Ga$_{3}$AsSb$_{2}$ (P3m1), biaxially strained by +2% in the (0001) plane by r2SCAN => atomic volume 27.7 Å³/atom
zirconium trisulfide (ZrS$_{3}$) (P2$_{1}$/m), biaxially strained by -2% in the (001) plane by GFN1-xTB (tight binding) (remark: doubtful: it relaxed to a cell whose proportions differ from the given one's by over 8%) => atomic volume 18.5 Å³/atom
Eu-Cd-Zn compound Eu$_{2}$CdZn (P4/mmm), at a pressure of 2 GPa by PET-OMat-S (machine-learned potential) => atomic volume 26.8 Å³/atom
cubic BaTiO3 (Pm-3m) by PBEsol => atomic volume 12.6 Å³/atom; vs observed: volume 12.89 Å³/atom (diffraction)